First-principles data

hexagonal potassium bismuthide in P6₃/mmc, No. 194 by revPBE → volume 48.3 Å^3/atom; vs experiment: volume 45.17 Å³/atom (diffraction)
orthorhombic Tm₃Mn₄Cd₄ in Immm, No. 71 by PBE → volume 21.4 Å^3/atom